r2SCAN+rVV10 run on ordered KNaTe0.5S0.5 in P4mm, No. 99 finished: V/N = 29.7 Å³ per atom
r2SCAN run on intermetallic Au3Al2 in Pnma, No. 62 finished: V/N = 17.7 Å³ per atom
r2SCAN+rVV10 run on KPbCuCl4 in P21/m finished: V/N = 25.1 Å³ per atom
r2SCAN run on intermetallic Sr2AgGa2 in C2/m, No. 12 finished: V/N = 27.5 Å³ per atom
r2SCAN run on lithium lead oxide (Li2PbO2) in P-1, No. 2 finished: V/N = 13.6 Å³ per atom
r2SCAN+rVV10 run on C7H7ClN2O3 in C2/c, No. 15 finished: V/N = 10.5 Å³ per atom
r2SCAN run on copper palladium selenide (Cu2PdSe3) in C2/m, No. 12 finished: V/N = 19.3 Å³ per atom
r2SCAN+rVV10 run on C5H9ErN2O8 in C222_1, No. 20 finished: V/N = 10.0 Å³ per atom; vs measured: volume = 10.30 Å³/atom (296 K, diffraction)